Simulation summary

Formula  Space group  Case  Method  Remark  Result  experimental value
Ge1 O6 Si2  C2, No. 5  uniaxial strain ε = +1.6% along [100]  rigid-ion Morse (force field)  -  volume 13.9 Å³ per atom  -
ordered In0.25Ga0.25Al0.5P  Pm, No. 6  -  DFT (PBE)  -  formation energy -0.46 eV per atom  -
Ca3 Mn1 O7 Ru1  I4mm, No. 107  -  PBE+U  -  lattice constant a 3.822 Å; lattice constant c 19.88 Å  -
BaCdPb2  Amm2  -  DFT (PBEsol)  -  density of states within about 0.2 eV of the Fermi level 0.418 states/eV per atom; mean Fermi velocity 5.770 10⁵ m/s  -
Nb2 O9 Rb3 Ta1  Cm, No. 8  -  DFT (PBEsol)  -  hole mass (harmonic mean over directions) 1.862 m_e  -
As2 Cr1 K1 S7  C2, No. 5  +2.4% equibiaxial strain in (001)  DFT (PBEsol)  doubtful  hole mass (harmonic mean over directions) 2.759 m_e  -
β′-AgZn  Pm-3m, No. 221  -  DFT (r2SCAN)  -  volume 15.6 Å³ per atom  volume 15.72 Å³/atom (diffraction)
Au2 Li1 Sb2  I4/mmm, No. 139  -  DFT (r2SCAN)  -  volume 25.0 Å³ per atom  -